Calculated properties

crystal, space group, system, functional, remark, result, experiment
VWSi4, P4/mmm, "Ge substituting for Si (next to 5 Si, 1 V and 4 W), 1 in 16", r²SCAN-L, -, density of states within about 0.4 eV of the Fermi level 0.306 states/eV per atom, -
Hf2Zr2VN5, R-3m, -, r²SCAN, not the ground state; doubtful, density of states within about 0.4 eV of the Fermi level 0.450 states/eV per atom, -
ordered BaSn0.25Si0.5Ge2.25, Cm, -, r²SCAN, doubtful: it includes the strain energy of another functional's geometry, formation energy -0.3 eV per atom, -
Pd8AuIn2, Immm, "(001) face, 12.0 Å thick layer", r²SCAN, -, density of states within about 0.2 eV of the Fermi level 0.674 states/eV per atom, -
HgZn2S2Se, R3m, "(11-20) surface, 3.9 Å film", HISS, -, ionization energy 6.9 eV, -
BeLa3CrS7, P63, -, PBEsol+SOC, not the ground state, "largest spin moment on one atom 2.811 μB; largest orbital moment on one atom, in size 0.016 μB", -
Zr4Ga2BC, P2/m, -, r²SCAN, -, density 6.309 g/cm³; mean distance to the nearest neighbour 2.484 Å; mean distance from C to its 6 nearest neighbours 2.330 Å; mean distance from B to its 6 nearest neighbours 2.365 Å, -
Ir8Cu, I4/mmm, "(100) face, 4.0 Å thick layer", GGA-PBEsol, -, density of states within about 0.2 eV of the Fermi level 1.311 states/eV per atom, -
Be2SnSiP4, I-4, "(100) surface, 10.5 Å film", HISS, -, electron affinity 5.1 eV, -
YGaGe, P3m1, -, LDA, -, density of states within about 0.2 eV of the Fermi level 0.157 states/eV per atom; mean Fermi velocity 5.496 10⁵ m/s, -
TiMoAlC, P63mc, "neutral Mo vacancy, 32-atom cell", r²SCAN, -, density of states within about 0.4 eV of the Fermi level 0.429 states/eV per atom, -
Hf2RuSi2, C2/m, "cobalt at the ruthenium position, 1-in-6 replacement", GGA-PBEsol, -, substitution energy 0.0 eV, -
LiSnBr3, P21/m, "(010) surface, 4.3 Å film", HISS, -, calculated band gap 4.5 eV, -
TaIrZn2, I-4m2, "(100) surface, 10.4 Å film", mBEEF, -, work function 4.8 eV, -
La6SnP2Se3, P-1, "Cl substituting for Se (site 1 of 2), 1 in 9", r²SCAN, -, density of states within about 0.4 eV of the Fermi level 0.378 states/eV per atom, -
Ta4FeRh, -, "film with its surfaces parallel to the (101) planes, ≈8-Å-thick layer", GGA-PBEsol, -, lattice constant a 6.122 Å; lattice constant b 7.974 Å; mean distance to the nearest neighbour 2.480 Å; height between the outermost atoms 6.284 Å, -
Rb2CoF4, I4/mmm, -, PBEsol+DMFT, -, largest lasting moment of a d shell in the paramagnet 2.931 μB; largest instantaneous moment of a d shell 2.942 μB, -
ordered Al0.5Ga1.5S3, Cm, -, SevenNet-0 (machine-learned potential), -, bulk modulus 27 GPa, -
β-InSe, P63/mmc, -, DD-RSH-CAM, -, calculated widest gap near the Fermi level 1.521 eV; calculated gap between filled and empty levels 1.521 eV, "band gap = 1.27 eV (300 K, optical absorption)"
uranium trioxide (UO3), P212121, "(100) face, 7.8 Å thick layer", HSE, -, calculated band gap 3.7 eV, bulk UO3 (phase not stated): band gap = 2.3 eV
NiAg2CuO4, P2/m, "neutral native copper interstitial, vs. pure elements, 32 atoms/cell", GGA-PBEsol, doubtful: this method may have relaxed the cell to another structure than the given one, formation energy 0.7 eV, -
GdP5, P21/m, "calcium at the gadolinium position, 1-in-6 replacement", HSE, -, calculated gap between filled and empty levels 0.000 eV, -
Zr3Ti2Pt, Cmmm, -, GGA-PBEsol, -, volume 19 Å³ per atom, -
ordered Cd0.4Zn0.6S0.6Se0.4, Cm, "neutral sulfur-site vacancy (next to 4 Zn), vs. pure elements, 30 atoms/cell", optB88-vdW, doubtful: it includes the strain energy of another functional's geometry, formation energy 3.6 eV, -